Simulation summary

crystal	space group	experimental value	functional	remark	ω_max(Γ) [cm⁻¹]
KPd2F5	Pnma, no. 62	-	DFT-r2SCAN	without LO-TO splitting	558
YVO4	I4_1/amd, no. 141	highest zone-centre phonon 891 cm⁻¹ (powder, FT-Raman)	DFT-r2SCAN	without LO-TO splitting	914
MgMn2Se3	Immm, no. 71	-	DFT-r2SCAN	without LO-TO splitting	224
MnV(PO4)2F2	P-1	-	r2SCAN+U	without LO-TO splitting	1121
ordered FeSe0.5S0.5	P4mm, no. 99	-	r2SCAN+rVV10	without LO-TO splitting	345
Nd3SbO7	Cmcm, no. 63	-	DFT-r2SCAN	without LO-TO splitting	733
Y3GeO7	C2221	-	DFT-r2SCAN	without LO-TO splitting	720
In2GeTe6	C2/c, no. 15	-	r2SCAN+rVV10	without LO-TO splitting	239
MnSbSe2I	C2/m, no. 12	-	r2SCAN+rVV10	without LO-TO splitting	219
VSb2Se4	C2/m	-	r2SCAN+rVV10	without LO-TO splitting	244
D024 HfPd3	P6_3/mmc, no. 194	-	DFT-r2SCAN	without LO-TO splitting	218
MgMnN2	R-3m	-	DFT-r2SCAN	without LO-TO splitting	688
Pb2(HF2)(PF6)F2	P-1, no. 2	-	r2SCAN+rVV10	has imaginary modes; without LO-TO splitting	1473
ordered Mg0.25Cd0.75Te	P-43m, no. 215	-	r2SCAN+rVV10	without LO-TO splitting	252
SiO2	R-3	SiO2 (rutile (stishovite), P42/mnm): highest zone-centre phonon 967 cm⁻¹ (Raman scattering)	DFT-r2SCAN	without LO-TO splitting	1208
ZrFeP	Pnma, no. 62	-	DFT-r2SCAN	without LO-TO splitting	378